Computed values

r²SCAN run on MnIrPtAl in F-43m finished: volume = 14.2 Å³ per atom
r²SCAN run on tetragonal SrHfO₃, +2% (001) biaxial strain finished: volume = 14.1 Å³ per atom
HSE run on Ag₂CuSiTe₄ in No. 121 finished: volume = 28.9 Å³ per atom
PET-MAD-S 1.6 (machine-learned potential) run on L12 Pt₃Ga finished: volume = 14.9 Å³ per atom [experiment: Pt3Ga (P4/mbm): volume = 14.76 Å³/atom (diffraction)]
LDA run on InNi2Si2 in I4/mmm finished: volume = 14.2 Å³ per atom
r²SCAN run on TiSnSe4 in P2221 finished: volume = 30.5 Å³ per atom
PET-OMAD-S (machine-learned potential) run on CaO in F-43m finished: volume = 17.4 Å³ per atom [experiment: CaO (Fm-3m): volume = 13.94 Å³/atom (298 K, diffraction)]
GGA-PBEsol run on zinc-blende BeS in F-43m, -0.75% biaxial strain in the (110) plane finished: volume = 14.0 Å³ per atom
r²SCAN run on ScAgCr₂O₈ in No. 119 finished: volume = 12.3 Å³ per atom
r²SCAN run on CsHF in No. 12, -0.75% uniaxial deformation along [100] finished: volume = 23.4 Å³ per atom
r²SCAN run on SrAgAsO₄ in No. 63 finished: volume = 15.2 Å³ per atom
EAM (force field) run on TiW₃ in No. 123 finished: volume = 16.3 Å³ per atom
HSE run on TaTiSiC₃ in No. 156 finished: volume = 12.5 Å³ per atom
MACE-MPA-0 (machine-learned potential) run on Zr2MoPd in P4/mmm finished: volume = 18.5 Å³ per atom
revTPSS run on TaNbMo₂ in No. 6 finished: volume = 16.6 Å³ per atom
HISS run on Sn3Si2 in Imm2 finished: volume = 28.0 Å³ per atom
HISS run on Nb₃WB₄ in No. 8 finished: volume = 10.9 Å³ per atom
GGA-PBEsol run on SrNiMnZn in No. 160 finished: volume = 20.3 Å³ per atom
rVV10 run on InSbSe3 in Cmc21, +1.5% uniaxial strain along [100] finished: volume = 28.0 Å³ per atom
GGA-PBEsol run on Ga₂B₅As₂Sb₅ in No. 160 finished: volume = 19.1 Å³ per atom
HSE run on HfNiCuAl in Imm2 finished: volume = 14.3 Å³ per atom
LDA run on InAl₄Sb₅ in No. 119, -0.8% (001) biaxial strain finished: volume = 29.1 Å³ per atom
EAM (force field) run on Zr₂CoNi in No. 11 (remark: doubtful: it relaxed to a cell whose proportions differ from the given one's by over 8%) finished: volume = 16.0 Å³ per atom
PET-OMat-S (machine-learned potential) run on NaAgZnSiTe4 in I-4 finished: volume = 32.3 Å³ per atom